Simulation summary

PBEsol0 predicts that ordered NaCl₀.₈Br₀.₂ (R3̄m, rhombohedral) (-0.75% biaxial strain in the (0001) plane) has a calculated lowest direct band-gap energy E_dir of 6.122 eV.

HSE06@PBE predicts that Ga₂Al₂P₃As (Amm2, orthorhombic) (-1.2% uniaxial strain along [010]) has a calculated lowest direct band-gap energy E_dir of 2.109 eV.

GGA-PBEsol predicts that Rb2Pd3Se4 (Fddd) (+1% uniaxial strain along [010]) has a calculated lowest direct band-gap energy E_dir of 0.973 eV.

vdW-DF-cx predicts that ordered W₀.₅Mo₀.₅Se₂ (Pmma, orthorhombic) has a calculated lowest direct band-gap energy E_dir of 1.133 eV. Experiment gives W0.5Mo0.5Se2 (alloy, P63/mmc) a smallest direct gap of 1.56 eV (optical absorption at room temperature).

GGA-PBEsol predicts that cadmium diarsenide (CdAs₂) (I4₁22, tetragonal) (+1% biaxial strain in the (001) plane) has a calculated lowest direct band-gap energy E_dir of 0.773 eV.

LDA gives MgZnO2 (P-4m2) (+4.5% shear strain between [100] and [001]) a calculated lowest direct band-gap energy E_dir of 2.032 eV. Experimentally, MgZnO2 (alloy, P63mc) has a band gap of 4.5 eV (film).

GGA-PBE gives Na₅InSe₂S₂ (P2₁, monoclinic) (+1% uniaxial strain along [001]) a calculated lowest direct band-gap energy E_dir of 1.785 eV.

HSE06@PBE predicts that KF (Fm-3m) has a calculated lowest direct band-gap energy E_dir of 8.415 eV. In the lab, KF (Fm-3m) shows a band gap of 10.5 eV.

HSE06@PBE predicts that SnSi₃CGe₃ (Cm, monoclinic) (-2.25% biaxial strain in the (001) plane) has a calculated lowest direct band-gap energy E_dir of 0.643 eV.

HSE06@PBE predicts that CdSnMgO3 (P4mm) has a calculated lowest direct band-gap energy E_dir of 1.855 eV.

LDA predicts that a 2D form of SnPtTe₄ (remark: doubtful: the gap is so narrow that the bands may be crossed or inverted) has a calculated lowest direct band-gap energy E_dir of 0.378 eV.

HSE06@PBE gives CaAl2ZrO6 (P4/mmm) a calculated lowest direct band-gap energy E_dir of 4.455 eV.

HSE06@PBE gives rubidium lead trichloride (RbPbCl₃) (Pm3̄m, cubic) (at 2 GPa) a calculated lowest direct band-gap energy E_dir of 1.768 eV.

HSE06 predicts that Pb2ZrTiO6 (Pmm2) has a calculated lowest direct band-gap energy E_dir of 3.616 eV.

LDA gives aluminum nitride (AlN) (F4̄3m, cubic) a calculated lowest direct band-gap energy E_dir of 4.614 eV. In the lab, AlN (F-43m) shows a smallest direct gap of 5.93 eV (film, spectroscopic ellipsometry).

GGA-PBEsol predicts that Zr3HfO8 (Pmm2) (+0.75% uniaxial strain along [100]) has a calculated lowest direct band-gap energy E_dir of 4.162 eV.